Debye temperature, by material and method

GdCo12B6 (R-3m): calculated: r²SCAN 588 K | expt.: 480 K (calorimetric, fit over 80-250 K)
YBi2Cu2O4Se2 (I4/mmm): calculated: r²SCAN 294 K | expt.: 239 K (from the low-temperature heat capacity, on a polycrystal)
IrGe (Pnma): calculated: GGA-PBEsol 283.6 K; PET-OMAD-S (machine-learned potential) 283.1 K; HSE 273.9 K | expt.: 158 K (orthorhombic MnP-type, ceramic, calorimetric, low-temperature specific heat fit below 6 K); 160 K (polycrystal, calorimetric, T^3 term of normal-state low-temperature heat capacity)
halite (NaCl): calculated: GGA-PBE 302.5 K; PBE0 313 K; LDA 331.9 K | expt.: 321 K (cubic, single crystal); 321.2 K (from elastic constants, ultrasonic elastic constants at low temperature)
La3Pd4Si4 (Immm): calculated: r²SCAN 286 K | expt.: 280 K (polycrystal, calorimetric, normal-state heat capacity)
Y3Ru4Ge13 (Pm-3n): calculated: r²SCAN 367 K | expt.: 223 K (cubic Pm3n, single crystal, calorimetric)
LaRuSi3 (I4mm): calculated: r²SCAN 419 K | expt.: 439 K (polycrystal, calorimetric, low-temperature specific heat)
Heusler Ni2NbGa: calculated: r²SCAN 335 K | expt.: 240 K (calorimetric, low-temperature specific heat)